Calculated properties

With BEEF-vdW, we obtain for Cd2SiGeP2Bi2 (space group C2) a maximum zone-centre phonon frequency ω_max of the modelled cell of 389.7 cm⁻¹. With r2SCAN+D3(BJ), we obtain for ordered Sn0.5Si0.5Se2 (space group P-1) a maximum zone-centre phonon frequency ω_max of the modelled cell of 385.0 cm⁻¹. With r2SCAN, we obtain for KAlTe2 (space group I4/mcm) a maximum zone-centre phonon frequency ω_max of the modelled cell of 343.3 cm⁻¹. With r2SCAN, we obtain for Sn3Ge3SeSTe4 (space group Cm) (remark: doubtful: the cells may differ in a second way, such as a distortion that only some of them made, so their differences needn't come from the stated change) a maximum zone-centre phonon frequency ω_max of the modelled cell of 215.0 cm⁻¹ and a ΔE_mix vs. Cm Sn3Ge3Se2Te4 and Cm Sn3Ge3S2Te4 of 1.323 meV atom⁻¹. Calculations on SnGeSi (space group Cm) with PET-MAD-S 1.6 (machine-learned potential) yield a maximum zone-centre phonon frequency ω_max of the modelled cell of 435.3 cm⁻¹ and a ΔE_mix vs. Imma Ge2Si and Imma Sn2Si of 4.644 meV atom⁻¹. Calculations on BaCaZnBiAs (space group Cmc2_1) with r2SCAN yield a maximum zone-centre phonon frequency ω_max of the modelled cell of 212.9 cm⁻¹. Calculations on B2 CoAl (space group Pm-3m) with PBEsol yield a maximum zone-centre phonon frequency ω_max of the modelled cell of 400.1 cm⁻¹, a Poisson's ratio (Hill) of 0.232, a longitudinal wave velocity of the polycrystalline aggregate of 7.569 km/s, a transverse elastic wave velocity in the polycrystal of 4.471 km/s and a θD from the mean sound velocity of 658.3 K. When it is measured, the Debye temperature is 630 K (calorimetric, adiabatic low-temperature calorimetry). Calculations on Sb2Ti4O11 (space group C2/m) with PBEsol yield a maximum zone-centre phonon frequency ω_max of the modelled cell of 907.3 cm⁻¹. Calculations on CdGeI4 (space group P2/m) with LDA yield a maximum zone-centre phonon frequency ω_max of the modelled cell of 172.9 cm⁻¹. With PBEsol, we obtain for TlInSe (space group P21/m) a maximum zone-centre phonon frequency ω_max of the modelled cell of 173.7 cm⁻¹. With PBEsol, we obtain for ordered Ba0.25Ca0.75O (space group Pm-3m) a maximum zone-centre phonon frequency ω_max of the modelled cell of 400.0 cm⁻¹. With PET-OMat-S (machine-learned potential), we obtain for Sc3Bi2Te (space group C2/m) a maximum zone-centre phonon frequency ω_max of the modelled cell of 195.1 cm⁻¹.